Computed values

DFT (PBE) run on Cu4MgY (F-43m, No. 216) finished: V/N = 15.8 Å³ per atom
DFT (r2SCAN) run on In3Ru (P4_2/mnm, No. 136) finished: computed E_gap = 0.39 eV
r2SCAN+rVV10 fit to orders run on Cs10Fe2O3Se5 (P-3m1, No. 164), transition: Néel finished: θCW (fit to energies of magnetic configurations) = -2012 K, magnon band width W_mag (fit to spin configurations) = 185 meV, spin-wave velocity vsw from exchange constants fitted to different magnetic orders = 68.5 km s⁻¹
hybrid DFT (HSE06) run on AgCrO4 (C2/c, No. 15) finished: Heyd–Scuseria–Ernzerhof (HSE06) energy gap Eg = 1.45 eV
r2SCAN+U run on Cr2LiO5 (C2/c, No. 15) finished: maximum on-site magnetic moment = 2.07 μ_B, magnetization = 0.38 T, magnitude of the spin polarisation of the Fermi-level density of states = 100 %, magnetic energy difference ΔE = E_other − EFM (lowest-energy other order) = 28 meV per magnetic atom
PBE+U run on Cr3O6Rb2 (P-31m, No. 162) finished: E_form = -2.07 eV per atom
DFT (r2SCAN) run on Te3Tl5 (I4/mcm, No. 140) finished: crystal density = 8.87 g/cm3, energy relative to competing phases = -12 meV/atom, atomization energy per atom = 2.50 eV per atom, DOS(EF) = 0.324 per eV per atom [experimental value: density = 9.29 g/cm³ (Cr5B3 type, X-ray density, X-ray diffraction)]
DFT (r2SCAN) run on Cs3CuNiO5 (C2/m, No. 12) finished: crystal density = 4.25 g/cm3, energy relative to competing phases = 47 meV/atom, atomization energy per atom = 3.65 eV per atom
r2SCANh run on BaLiNbS4 (I-4, No. 82) finished: E_form = -1.63 eV per atom
RPBE against the same mixture run on Cl4PtRb2 (P4/mmm, No. 123), compare: mixture finished: ΔE_RPBE vs. competing-phase mixture = -42 meV/atom
DFT (r2SCAN) run on As2CuEu2Ni (Imm2, No. 44) finished: maximum on-site magnetic moment = 6.74 μ_B, magnetization = 1.28 T, magnitude of the spin polarisation of the Fermi-level density of states = 63 %, magnetic energy difference ΔE = E_other − EFM (lowest-energy other order) = 12 meV per magnetic atom
DFT (r2SCAN) run on Li3P6Ru6Zn2 (I4mm, No. 107) finished: magnetization M = 0.00 μB/atom
hybrid DFT (HSE06) run on FFeO (P31m, No. 157) finished: V/N = 10.9 Å³ per atom
DFT (r2SCAN) run on HgSe (P4_3, No. 78) finished: V/N = 38.6 Å³ per atom [experimental value: HgSe (F-43m): volume = 27.98 Å³/atom (diffraction)]
r2SCAN+U run on Na5Fe2O8 (Cmm2) finished: V/N = 13.9 Å³ per atom
DFT (r2SCAN) run on Ba2GaGeN (P2_1/m, No. 11) finished: computed lowest direct bandgap = 0.52 eV
DFT (PBE) run on CrVO4-type InO4P finished: E_form = -1.99 eV per atom
r2SCAN+rVV10 run on CaI6Sc2 (P312, No. 149) finished: magnetization M = 0.00 μB/atom
DFT (r2SCAN) run on D019 Ir3W finished: magnetization M = 0.00 μB/atom
DFT (r2SCAN) run on AuF4Na (Pcca, No. 54) finished: magnetization M = 0.00 μB/atom
hybrid DFT (HSE06) run on Tl2CaTa2O7 (C2/m) finished: computed lowest direct bandgap = 3.54 eV
r2SCAN+U+rVV10 run on AsO5V (P4/n, No. 85) finished: V/N = 11.7 Å³ per atom [experimental value: AsO5V (P21/c): volume = 11.92 Å³/atom (298 K, diffraction)]
DFT (PBE) run on LaAl3 (Pm-3m), no spin finished: V/N = 22.0 Å³ per atom
DFT (r2SCAN) run on Eu3Cr2O7 (I4/mmm) finished: V/N = 12.0 Å³ per atom